{"compound": "GeBi2Te4", "space_group": "R-3m", "lab value": "band gap = 0.2 eV", "method": "HSE06 hybrid DFT", "calculated direct band gap [eV]": 1.054}
{"compound": "CdZn4S3Te2", "space_group": "R3m", "method": "MVS", "calculated direct band gap [eV]": 1.445}
{"compound": "Ca₃AlGa₂Si₂NbO₁₄", "space_group": "C2, #5", "system": "+1% axial strain in the [100] direction", "method": "sX-LDA", "calculated direct band gap [eV]": 5.381}
{"compound": "wurtzite SiGe", "system": "(0001) biaxial strain, ε = +1.2%", "method": "DFT (PBEsol)", "calculated direct band gap [eV]": 0.196}
{"compound": "ZnGa₂GeN₄", "space_group": "I4̄2m, #121", "system": "(001) biaxial strain, ε = +4.5%", "lab value": "unstrained ZnGa2GeN4 (alloy, P63mc): band gap = 3.02 eV", "method": "AK13", "calculated direct band gap [eV]": 1.993}
{"compound": "Ba₃Ca₃Bi₂SbH₃", "space_group": "R32, #155", "method": "TASK", "calculated direct band gap [eV]": 1.798}
{"compound": "NaVOCl₄", "space_group": "C2, #5", "method": "HSE06+D3(BJ)", "calculated direct band gap [eV]": 2.526}
{"compound": "Cs₃KRb₂Au₃F₃", "space_group": "Cm, #8", "method": "HSE06 hybrid DFT", "calculated direct band gap [eV]": 1.676}